DFT results

* RbPdAuCl4 in C2/m: r2SCAN volume 30.8 Å³/atom
* Os2ReO6 in P21/c, #14: r2SCAN E_form -1.19 eV per atom
* NaFeO2 (sodium ferrite) in P63/mmc, #194: r2SCAN+U computed E_gap 1.93 eV
* KMn2Sb2 in I4/mmm: r2SCAN largest site-resolved magnetic moment 4.08 Bohr magnetons, spontaneous magnetization 0.00 T, magnitude of the spin polarisation of the Fermi-level density of states 0.0 %, energy by which FM order is favored over the best competing order -143.1 meV per magnetic atom
* Ti2NiP2 in Cmc21, #36: r2SCAN E_form -1.05 eV per atom
* CaAuSb in P63mc, #186: r2SCAN mass density 7.90 g cm⁻³, energy of cohesion 3.61 eV per atom, DOS at the Fermi level 0.02 per eV per atom
* TmScTeS2 in C2/m, #12: r2SCAN (remark: 4f levels left out) computed E_gap 1.59 eV
* LiSnBr3 in R-3c: r2SCAN+rVV10 computed lowest direct bandgap 2.01 eV
* LiBaSF in P4/nmm, #129: HSE06 computed lowest direct bandgap 4.61 eV, mass density 4.08 g cm⁻³, decomposition energy (negative if stable) 40 meV atom⁻¹
* YCrB4 in Cmmm, #65: PBE volume 9.8 Å³/atom [expt.: YCrB4 (Pbam): volume = 9.87 Å³/atom (diffraction)]
* NiNbS2 in P63mc: PBEsol magnetic moment 0.00 Bohr magnetons per atom
* KBaLaI6 in P-31c, #163: r2SCAN volume 51.2 Å³/atom
* Sr2CrF6 in Immm, #71: r2SCAN+U E_form -3.63 eV per atom
* MgCuP in Pnma, #62: r2SCAN G 55 GPa, tensile modulus 140 GPa
* TlPaOS2 in P4/nmm, #129: r2SCAN+rVV10 E_form -1.94 eV per atom
* Na2LiN in Fm-3m: r2SCAN E_form 0.33 eV per atom